Calculated properties

cubic AuK<sub>2</sub>I (Fm-3m)
functional: r²SCAN
hole eff. mass (directional harmonic avg.): 0.615 mₑ

orthorhombic ScNaH<sub>4</sub> (Cmcm)
functional: r²SCAN
hole eff. mass (directional harmonic avg.): 1.421 mₑ

rhombohedral AuYSe<sub>2</sub> (R-3m)
functional: LDA
hole eff. mass (directional harmonic avg.): 0.368 mₑ
elastic tensor component C<sub>11</sub>: 60.83 GPa
elastic tensor component C<sub>12</sub>: 35.22 GPa
elastic tensor component C<sub>13</sub>: 59.05 GPa
elastic tensor component C<sub>33</sub>: 201.4 GPa

rhombohedral Al<sub>3</sub>B<sub>4</sub>N<sub>7</sub> (R3m)
functional: GGA-PBEsol
hole eff. mass (directional harmonic avg.): 0.955 mₑ
Voigt–Reuss–Hill shear modulus: 161.0 GPa
Young's modulus (Voigt–Reuss–Hill average): 402.1 GPa
elastic tensor component C<sub>11</sub>: 485.8 GPa
elastic tensor component C<sub>12</sub>: 164.9 GPa

Li2CdSnSeSTe2 (Cm)
functional: GGA-PBEsol
remark: doubtful
hole eff. mass (directional harmonic avg.): 0.555 mₑ

rhombohedral MgBaS<sub>2</sub>O<sub>8</sub> (R-3)
functional: LDA
hole eff. mass (directional harmonic avg.): 2.740 mₑ

KHCl2 (R-3m)
functional: mBJ
hole eff. mass (directional harmonic avg.): 3.175 mₑ

tetragonal In<sub>2</sub>Ba<sub>2</sub>O<sub>5</sub> (I-42m)
functional: HLE16
hole eff. mass (directional harmonic avg.): 2.561 mₑ

rhombohedral BSiSbN<sub>4</sub> (R3)
functional: TM
hole eff. mass (directional harmonic avg.): 1.536 mₑ

rhombohedral ordered In<sub>0.6</sub>Al<sub>0.4</sub>P<sub>0.4</sub>As<sub>0.6</sub> (R3m)
functional: r²SCAN
hole eff. mass (directional harmonic avg.): 0.192 mₑ

monoclinic PbCaKRbO<sub>4</sub> (P2/m)
functional: r²SCAN+rVV10
hole eff. mass (directional harmonic avg.): 1.370 mₑ

monoclinic GeHfN<sub>2</sub>O (Cm)
functional: HLE17
remark: doubtful
hole eff. mass (directional harmonic avg.): 1.928 mₑ

monoclinic BiSrF<sub>5</sub> (C2/c)
functional: r²SCAN
hole eff. mass (directional harmonic avg.): 2.221 mₑ

orthorhombic PbAg<sub>2</sub>SiS<sub>2</sub>Se<sub>2</sub> (Fmm2)
functional: TASK
hole eff. mass (directional harmonic avg.): 0.649 mₑ

tetragonal Nb<sub>2</sub>LuLaS<sub>8</sub> (I-4)
functional: TM
hole eff. mass (directional harmonic avg.): 0.933 mₑ

tetragonal LaSbO<sub>4</sub> (I4<sub>1</sub>/a)
functional: GGA-PBEsol
hole eff. mass (directional harmonic avg.): 3.722 mₑ
Voigt–Reuss–Hill shear modulus: 28.73 GPa
Young's modulus (Voigt–Reuss–Hill average): 79.86 GPa
elastic tensor component C<sub>11</sub>: 197.1 GPa
elastic tensor component C<sub>12</sub>: 119.8 GPa

orthorhombic ordered Cd<sub>0.25</sub>Mg<sub>0.75</sub>O (Cmmm)
functional: BEEF-vdW
remark: doubtful
hole eff. mass (directional harmonic avg.): 1.486 mₑ

defect chalcopyrite Al<sub>2</sub>CdTe<sub>4</sub> (I-4)
functional: LDA
hole eff. mass (directional harmonic avg.): 0.272 mₑ

Li2MgZnN2 (R3m)
functional: GGA-PBEsol
hole eff. mass (directional harmonic avg.): 0.465 mₑ
Voigt–Reuss–Hill shear modulus: 87.00 GPa
Young's modulus (Voigt–Reuss–Hill average): 207.5 GPa
elastic tensor component C<sub>11</sub>: 225.0 GPa
elastic tensor component C<sub>12</sub>: 50.16 GPa

tetragonal TiSi<sub>4</sub>C<sub>5</sub> (I-4m2)
functional: GFN1-xTB (tight binding)
hole eff. mass (directional harmonic avg.): 1.066 mₑ

trigonal SnYRbBr<sub>6</sub> (P312)
functional: r²SCAN
remark: doubtful
hole eff. mass (directional harmonic avg.): 4.476 mₑ

rhombohedral InC<sub>3</sub>O<sub>6</sub>H<sub>3</sub> (R3m)
functional: LDA
hole eff. mass (directional harmonic avg.): 1.622 mₑ

CsCoO2 (P4/nmm)
functional: LDA+U
remark: not the ground state; doubtful: it relaxed to a cell whose proportions differ from the given one's by over 8%
hole eff. mass (directional harmonic avg.): 1.537 mₑ
largest local magnetic moment (spin contribution): 2.976 μ_B
experiment: CsCoO2 (Cmce): ordered moment = 2.628 μB (for Co, 300 K, neutron powder diffraction)

Cd5In2S8 (I-4m2)
functional: GGA-PBEsol
hole eff. mass (directional harmonic avg.): 0.435 mₑ
Voigt–Reuss–Hill shear modulus: 16.99 GPa
Young's modulus (Voigt–Reuss–Hill average): 45.27 GPa
elastic tensor component C<sub>11</sub>: 69.84 GPa
elastic tensor component C<sub>12</sub>: 24.35 GPa
elastic tensor component C<sub>13</sub>: 39.63 GPa